With PBEsol, we obtain for PtAl (P4/nmm) a formation energy of -0.96 eV per atom. In the lab, PtAl (P213) shows a formation enthalpy of -199.9 kJ/mol (quoted from the de Boer and Pretorius compilations).
With r2SCAN, we obtain for BaCaV2Ni2Sb4 (C222) a formation energy of -0.48 eV per atom.
Calculations on Hf2ZrTe5Se (Cm) with r2SCAN+D3(BJ) yield a formation energy of -1.10 eV per atom.
With HSE06, we obtain for AlGa3AsSb3 (Pmm2) a formation energy of -0.31 eV per atom.
With PET-OMat-S (machine-learned potential), we obtain for RbK2InCl4 (P2/m) a formation energy of -1.81 eV per atom.
Calculations on Ti2NbC (C2/m) with r2SCAN yield a formation energy of -0.52 eV per atom.
With MACE-MPA-0 (machine-learned potential), we obtain for YCdInO4 (R3m) a formation energy of -2.13 eV per atom.
With MACE-MPA-0 (machine-learned potential), we obtain for ScNiCuAl (F-43m) a formation energy of -0.50 eV per atom.